DFT results

C9H5N in No. 2, at 2 GPa | GW (G0W0@r2SCAN) | calculated direct band gap: 4.965 eV
elemental nitrogen in No. 167, at 2 GPa | r2SCAN+D3(BJ) | calculated direct band gap: 7.128 eV; vs experiment: N2 (Pa-3): optical gap = 8.5 eV (film, 6 K, VUV absorption)
Cd3S2Te in Cm, +4.5% biaxial strain in the (001) plane, other dimensions held | HSE06 | calculated direct band gap: 1.284 eV | hole effective mass mh* harmonically averaged over directions: 0.342 m_e | E(ε) − E(0): 36.64 meV/atom | average of the two in-plane principal stresses (tension taken as positive): 4.349 GPa
orthorhombic vanadia in No. 59, +3% shear strain between [001] and [010] | HSE06 (remark: doubtful: it relaxed to a cell whose proportions differ from the given one's by over 8%) | calculated direct band gap: 4.011 eV | E(ε) − E(0): 0.815 meV/atom | shear component of the stress tensor: 0.636 GPa; vs experiment: unstrained V2O5 (Pmmn): smallest direct gap = 2.3 eV (powder, diffuse reflectance)
ScAgS2O8 in No. 12 | HSE06 | calculated direct band gap: 5.242 eV | median optical excitation energy: 13.08 eV
zirconium hafnium selenide ZrHf3Se8 in No. 166 | HSE06 | calculated direct band gap: 1.003 eV
β-cristobalite SiO2 in I-42d | DD-RSH-CAM | calculated direct band gap: 11.23 eV; vs experiment: SiO2 (P42/mnm): optical gap = 8.75 eV (single crystal, 290 K, optical absorption threshold)
Ga4AlN2As3 in No. 44 | Hartree-Fock | calculated direct band gap: 7.183 eV
ZrSnS2Se2 in No. 12 | HSE06 (remark: doubtful) | calculated direct band gap: 0.680 eV
CrS2 in R3m | HSE06 | calculated direct band gap: 1.317 eV
Mg2ZnHgSSe3 in No. 6 | HSE06 | calculated direct band gap: 1.847 eV | hole effective mass mh* harmonically averaged over directions: 0.372 m_e
rubidium lead telluride Rb2PbTe2 in No. 72 | LAK | calculated direct band gap: 1.776 eV
C6H8O4 in No. 2 | r2SCAN+D3(BJ) | calculated direct band gap: 3.466 eV
C12Cl8N4S2 in No. 12, at 1 GPa | HISS | calculated direct band gap: 1.476 eV
silver zinc aluminum telluride AgZn2AlTe4 in No. 121 | DSH | calculated direct band gap: 2.299 eV
LaF2I in R-3m, +3% biaxial strain in the (0001) plane | DD-r2SCANH | calculated direct band gap: 6.042 eV
PS in P-3m1 | HSE06+D3(BJ) | calculated direct band gap: 0.657 eV
PdS2I6 in P-1 | r2SCAN+rVV10 | calculated direct band gap: 0.923 eV
radium zinc phosphide RaZn2P2 in No. 164, on the lattice of RaCd2P2 | r2SCAN+rVV10 | calculated direct band gap: 0.580 eV
Ba2LaSbO6 in No. 148, -1% biaxial strain in the (0001) plane | HSE06@PBE | calculated direct band gap: 6.035 eV
Ba2SrIn3Ge3H3 in R3, on the lattice of Ba2SrIn3Sn3H3 | MS2 (remark: doubtful: the gap is so narrow that the bands may be crossed or inverted) | calculated direct band gap: 0.107 eV
Ag2SiS3 in No. 14, +3% biaxial strain in the (001) plane, other dimensions held | HSE06 | calculated direct band gap: 2.654 eV
InTaP2O8 in No. 12 | HSE06 | calculated direct band gap: 3.933 eV | median optical excitation energy: 9.067 eV
vanadium oxyphosphate in No. 129, started as P4/nmm | HSE06 (remark: doubtful: it relaxed to a cell whose proportions differ from the given one's by over 8%) | calculated direct band gap: 3.458 eV | VRH shear modulus G: 28.32 GPa | E_VRH: 70.68 GPa | single-crystal elastic constant C11: 264.2 GPa | single-crystal elastic constant C12: 94.02 GPa | single-crystal elastic constant C13: 6.89 GPa